{"formula": "tetragonal SnGaCu2La(100) surface", "sg": "P4/nmm", "case": "film 8.7 angstroms in thickness", "xc": "DFT (r2SCAN)", "density of electronic states g(E) within roughly 0.2 eV on either side of the Fermi level [states/eV per atom]": 0.661}
{"formula": "SrMo4W2S8", "sg": "P-1", "xc": "DFT (r2SCAN)", "remark": "doubtful: the cells may differ in a second way, such as a distortion that only some of them made, so their differences needn't come from the stated change", "density of electronic states g(E) within roughly 0.4 eV on either side of the Fermi level [states/eV per atom]": 0.417, "energy of mixing ΔE_mix (reference states: SrMo6S8 and SrW6S8, both in space group R-3) [meV atom⁻¹]": -13.85}
{"formula": "AuPt2", "case": "(0001)-cut slab, thickness ≈ 14 Å, indexed as {111} in the underlying cubic cell, Pd substituted for the outermost Pt", "xc": "DFT (LDA)", "workfunction [eV]": 5.67}
{"formula": "trigonal Pt3TaS4Se4", "sg": "P3m1", "case": "I_S (site 4 of 4), 1 out of 12", "xc": "rVV10", "energy of substitution [eV]": 0.34}
{"formula": "TiTa2Ge6", "sg": "C222", "xc": "DFT (r2SCAN)", "formation energy [eV per atom]": -0.28}
{"formula": "Ta2Fe3Co", "case": "(10-10) film, about 12 Å thick (on the ordered crystal's own axes), with Ru for the outermost Fe", "xc": "DFT (r2SCAN)", "magnetic moment [μB/atom]": 1.07}
{"formula": "orthorhombic VZr5HfSb2", "sg": "Amm2", "xc": "WC", "remark": "doubtful: it includes the strain energy of another functional's geometry", "formation energy [eV per atom]": -0.42}
{"formula": "orthorhombic ZnCaO2(001) surface", "sg": "Pnma", "case": "film 5.3 angstroms in thickness", "xc": "DFT-PBEsol", "E_surf [J m⁻²]": 0.94}
{"formula": "orthorhombic IrCs2OCl5", "sg": "Cmcm", "case": "F_O, 1 out of 4", "xc": "r2SCAN+rVV10", "total magnetization of the cell [μ_B]": 7, "largest local magnetic moment (spin contribution) [μ_B]": 0.847}
{"formula": "Cu2Sb-type manganese aluminum germanide", "sg": "P4/nmm", "lab value": "ordered moment 1.7 μB (Cu2Sb type, for Mn, M(I) site)", "xc": "DFT (r2SCAN)", "density of electronic states g(E) within roughly 0.4 eV on either side of the Fermi level [states/eV per atom]": 0.350, "near-E_F spin polarization [%]": 30.84, "largest local magnetic moment (spin contribution) [μ_B]": 2.591}
{"formula": "monoclinic AlGaInP3", "sg": "Pm", "case": "Sb_Ga (site 1 of 2), 1 out of 4", "xc": "optPBE-vdW", "remark": "doubtful", "energy of substitution [eV]": 2.39}
{"formula": "tetragonal In5CoSc", "sg": "P4/mmm", "case": "Va_In (q = 0) (11-fold site), supercell size: 28 atoms, reference: pure elements", "xc": "DFT (LDA)", "remark": "doubtful: it includes the strain energy of another functional's geometry", "E_f [eV]": 1.21}
{"formula": "rhombohedral SnZrHfS6", "sg": "R3", "xc": "optB88-vdW", "calculated minimum direct band gap [eV]": 1.087}
{"formula": "trigonal VNb2TaN4(11-20) surface", "sg": "P3m1", "case": "film 4.3 angstroms in thickness", "xc": "optPBE-vdW", "remark": "doubtful: the cells may be in different spin or electronic states, so their differences needn't come from the stated change", "density of electronic states g(E) within roughly 0.2 eV on either side of the Fermi level [states/eV per atom]": 0.825}
{"formula": "triclinic Bi2SnAu2", "sg": "P-1", "case": "Cd_Au (7-fold site), 1 out of 12", "xc": "DFT-PBEsol", "density of electronic states g(E) within roughly 0.4 eV on either side of the Fermi level [states/eV per atom]": 0.459}
{"formula": "monoclinic lanthanum vanadate (LaVO4)", "sg": "P21/c", "case": "Ce_La, 1 out of 4", "xc": "PBEsol+U", "total magnetization of the cell [μ_B]": 1, "largest local magnetic moment (spin contribution) [μ_B]": 0.980}
{"formula": "HfWSi", "sg": "Pnma", "case": "Ti substituting for Hf, 1 in 8", "xc": "DFT (r2SCAN)", "a-axis length [angstrom]": 6.883, "lattice parameter b [angstrom]": 3.487, "lattice parameter c [angstrom]": 8.143, "mean dopant-site bond length (CN = 15) [angstrom]": 3.050, "change in average atomic volume [%]": -0.909}
{"formula": "monoclinic Mo4Zr4CN7", "sg": "Pm", "case": "Va_Mo (q = 0) (site 1 of 4), 32-site supercell", "xc": "r2SCAN+rVV10", "density of electronic states g(E) within roughly 0.4 eV on either side of the Fermi level [states/eV per atom]": 0.303}
{"formula": "Zr6PdIn", "sg": "Pm-3", "case": "Cd substituting for In, 1 in 4", "xc": "PET-MAD-S 1.6 (machine-learned potential)", "energy of substitution [eV]": 0.71}
{"formula": "monoclinic Ge7SSe2Te4", "sg": "Cm", "case": "Va_Ge (q = 0) (site 4 of 7), supercell size: 42 atoms, reference: pure elements", "xc": "r2SCAN+SOC", "remark": "doubtful: it includes the strain energy of another functional's geometry", "E_f [eV]": 0.07}
{"formula": "monoclinic Sn2Ti2NbS10", "sg": "C2/m", "case": "isolated sheet, thickness of 2 layers", "xc": "MVS", "remark": "doubtful: the cells may differ in a second way, such as a distortion that only some of them made, so their differences needn't come from the stated change", "density of electronic states g(E) within roughly 0.2 eV on either side of the Fermi level [states/eV per atom]": 0.187}
{"formula": "hexagonal AuRbTe(11-20) surface", "sg": "P63/mmc", "case": "film 9.4 angstroms in thickness", "xc": "hybrid DFT (HSE06)", "calculated minimum direct band gap [eV]": 2.568}
{"formula": "monoclinic Bi2Au2NaK3", "sg": "Pm", "case": "Ag_Au, dopant: Ag, 12.5%", "xc": "RS-DDH", "calculated widest band gap in the vicinity of the Fermi level [eV]": 1.177, "calculated energy of the lowest unoccupied state relative to the highest occupied state [eV]": 1.177}
{"formula": "AgCu4Al2", "case": "(100) film, about 8 Å thick (on the ordered crystal's own axes), with Rh for the outermost Ag", "xc": "hybrid DFT (HSE06)", "calculated energy band gap [eV]": 0.00}
{"formula": "Sr3Pd3Si", "sg": "P-1", "case": "neutral Si vacancy, 28-atom cell", "xc": "DFT-PBEsol", "remark": "doubtful: the average over energy may be far from the value at the Fermi level itself, and can even change the other way", "density of electronic states g(E) within roughly 0.4 eV on either side of the Fermi level [states/eV per atom]": 0.473}
{"formula": "cubic Sn2Sc6O", "sg": "Fm-3m", "case": "Va_Sc (q = 0), 36-site supercell", "xc": "DFT (LDA)", "density of electronic states g(E) within roughly 0.4 eV on either side of the Fermi level [states/eV per atom]": 1.125}
{"formula": "tetragonal Nb5Se4", "sg": "I4/m", "case": "vanadium at the Nb position (7-fold site), 1 out of 15", "xc": "hybrid DFT (HSE06)", "density of electronic states g(E) within roughly 0.4 eV on either side of the Fermi level [states/eV per atom]": 0.415}
{"formula": "orthorhombic CdCaBaPAs(100) surface", "sg": "Cmc21", "case": "film 4.4 angstroms in thickness", "xc": "hybrid DFT (HSE06)", "ionization potential (IP) [eV]": 2.89}
{"formula": "FeIr₃", "sg": "P4/mmm, No. 123", "case": "Bi dopant on an Ir site (site 2 of 2), substituted fraction x = 1/24", "xc": "MACE-MPA-0 (machine-learned potential)", "energy of substitution [eV]": 2.26}
{"formula": "tetragonal ordered PbSe0.5Te0.5(101) surface", "sg": "P4/nmm", "case": "film 8.4 angstroms in thickness", "lab value": "bulk PbSe0.5Te0.5 (alloy, Fm-3m): band gap 0.3 eV (300 K, optical gap)", "xc": "vdW-DF-cx", "calculated energy band gap [eV]": 0.38}
{"formula": "magnesium metasilicate post-perovskite", "case": "Ir_Mg, 1 out of 6", "xc": "DFT (LDA)", "remark": "doubtful: it includes the strain energy of another functional's geometry", "energy of substitution [eV]": 9.06}
{"formula": "cubic Al12Mo", "sg": "Im-3", "case": "vanadium at the Mo position, 1 out of 4", "xc": "DFT (r2SCAN)", "remark": "doubtful", "density of electronic states g(E) within roughly 0.4 eV on either side of the Fermi level [states/eV per atom]": 0.350}